crystal & space group & case & theory & remark & result & lab value \\
\hline
NbTeSe & - & sheet & LDA & - & work function 5.46 eV & - \\
double perovskite AgCs$_{2}$F$_{6}$K & - & - & LDA+SOC & - & density of states within about 0.2 eV of the Fermi level 1.031 states/eV per atom & - \\
Mg5Zn2O7 & I4/mmm & +2.4% uniaxial strain along [001] & SevenNet-l3i5 (machine-learned potential) & - & energy relative to the unstrained cell 3.019 meV/atom; uniaxial stress, positive in tension 3.985 GPa & - \\
BaCaOS & Cmcm & - & r2SCAN & - & mean electron mass 0.68 m_e & - \\
cubic perovskite rubidium zinc fluoride & Pm$\bar{3}$m & biaxial ε$_{∥}$ = +1.5%, (111) plane & r²SCAN+D3(BJ) & - & volume 14.0 Å³/atom & unstrained RbZnF3 (P63/mmc): volume = 14.50 Å³/atom (diffraction) \\
CaCd$_{2}$O$_{6}$Zn$_{3}$ & P3m1 & - & PBE & - & volume 14.8 Å³/atom & - \\
TiO2(B) & C2/m & +2.4% biaxial strain in the (001) plane & PET-OMat-S (machine-learned potential) & - & energy relative to the unstrained cell 13.86 meV/atom; mean in-plane stress, positive in tension 7.211 GPa & - \\
NaBiSSe & R3m & - & revPBE+D3(BJ) & doubtful & hole mass (harmonic mean over directions) 0.816 m_e & - \\
KTaO3 & Pm-3m & -1.5% uniaxial strain along [111] & PET-OMat-S (machine-learned potential) & - & energy relative to the unstrained cell 2.271 meV/atom; uniaxial stress, positive in tension -3.737 GPa & - \\
As$_{3}$Br$_{3}$Te$_{2}$W$_{4}$ & Pm & - & PET-MAD-S 1.6 (machine-learned potential) & doubtful: it includes the strain energy of another functional's geometry & energy of formation 0.00 eV/atom & - \\
B2 GdZn & - & - & PBEsol & - & density of states within about 0.2 eV of the Fermi level 0.884 states/eV per atom; mean Fermi velocity 3.601 10⁵ m/s; spin polarisation near the Fermi level 12.82 %; largest spin moment on one atom 7.173 μB & - \\
Ge$_{7}$Si$_{3}$ & R3m & biaxial ε$_{∥}$ = +1.6%, (10$\bar{1}$0) plane & Tersoff (force field) & - & energy relative to the unstrained cell 6.158 meV/atom; mean in-plane stress, positive in tension 2.755 GPa & - \\
AlN$_{2}$Sc & C2/m & +1.5% [010]/[100] shear strain & MACE-MPA-0+D3(BJ) (machine-learned potential) & - & energy relative to the unstrained cell 0.818 meV/atom; shear stress 1.776 GPa & - \\
LiCuCl2 & R-3m & at 6 GPa & r2SCAN & - & change in volume -9.576 % & - \\
BaAl4 & I4/mmm & +3% biaxial strain in the (001) plane & r2SCAN & - & density of states within about 0.2 eV of the Fermi level 0.274 states/eV per atom; energy relative to the unstrained cell 12.98 meV/atom; mean in-plane stress, positive in tension 2.715 GPa & - \\
K2BiNbO6 & P4/mmm & - & PET-OMat-S (machine-learned potential) & - & lowest optical phonon at the zone centre (negative if imaginary) -279.6 cm⁻¹ & - \\
B$_{2}$Fe$_{5}$Si & I4/mcm & -2.4% biaxial strain parallel to (001), zero out-of-plane strain & LDA & - & density of states within about 0.4 eV of the Fermi level 0.933 states/eV per atom; spin polarisation near the Fermi level -38.55 %; largest spin moment on one atom 1.727 μB & - \\
Li2MnF6 & P42/mnm & - & PBE+U & - & largest spin moment on one atom 2.562 μB & - \\
Pt2Al3 & P-3m1 & - & PBE & - & density 9.606 g/cm³; mean distance to the nearest neighbour 2.531 Å; lattice constant a 4.237 Å; lattice constant c 5.238 Å; mean distance from the Al site to its first shell of neighbours 2.772 Å & a = 4.207, c = 5.173 Å (Ni2Al3 type, powder XRD with LaB6 standard); Pt2Al3 (phase not stated): density = 9.862 g/cm³ (phase stable below 1794 K, X-ray) \\
Al3GaO6 & Cm & +4.5% biaxial strain in the (010) plane & PET-OMAD-S (machine-learned potential) & - & volume 10.5 Å³/atom & - \\
AlGaSe$_{4}$Zn & I$\bar{4}$ & under 2 GPa & r2SCAN & - & lattice constant a 5.484 Å; lattice constant c 10.81 Å; density 4.880 g/cm³; mean distance to the nearest neighbour 2.397 Å; shortest distance from Al to its first shell of neighbours 2.386 Å; longest distance from Al to its first shell of neighbours 2.386 Å & - \\
NbO$_{10}$TaV$_{2}$ & Pm & - & PBEsol & - & volume 12.9 Å³/atom & - \\
Tl2SrPbI6 & C2/m & -3% biaxial strain in the (001) plane & PBEsol & - & volume 39.2 Å³/atom & - \\
N$_{5}$Nb$_{4}$Ta & Amm2 & biaxial ε$_{∥}$ = +0.8%, (010) plane & PBEsol & - & volume 10.8 Å³/atom & - \\
MoO$_{4}$W & - & 2D sheet & PBE0@PBE & - & ionization energy 7.21 eV & - \\
CoGe$_{2}$Si$_{2}$Ta & R3m & - & MACE-MPA-0 (machine-learned potential) & - & shear modulus (Hill average) 55.70 GPa; Young's modulus (Hill average) 147.8 GPa; elastic constant C11 181.2 GPa; elastic constant C12 113.0 GPa; elastic constant C13 111.0 GPa; elastic constant C33 269.9 GPa & - \\
H$_{4}$NbTi & R$\bar{3}$m & - & PBEsol & - & lattice constant a 3.147 Å; lattice constant c 15.41 Å; density 5.457 g/cm³; mean distance to the nearest neighbour 1.906 Å & - \\
GaPO4 & I-4 & - & r2SCAN & - & theoretical band gap 5.57 eV & GaPO4 (P3121): band gap = 7.1 eV \\
Fe & Fm-3m & - & WC & doubtful & density of states within about 0.2 eV of the Fermi level 1.603 states/eV per atom; mean Fermi velocity 3.781 10⁵ m/s & - \\
Bi$_{2}$Sb$_{4}$Te$_{9}$ & - & 2D sheet, under an in-plane biaxial strain of -1% & HSE06@PBE & - & ionization energy 5.27 eV & - \\
δ-WN & P-6m2 & - & optB88-vdW & - & volume 10.4 Å³/atom & volume = 10.23 Å³/atom (diffraction) \\
gamma′-tetracobalt nitride & - & using the Mn$_{4}$N cell parameters & PBEsol & - & elastic constant C44 87.89 GPa; largest spin moment on one atom 1.940 μB; Poisson's ratio (Hill average) 0.303; longitudinal speed of sound in a polycrystal 6.815 km/s; transverse speed of sound in a polycrystal 3.625 km/s; elastic Debye temperature 559.6 K & Co4N (Pm-3m): ordered moment = 1.75 μB (film, for Co, 17 K, polarised neutron reflectivity at 0.5 T) \\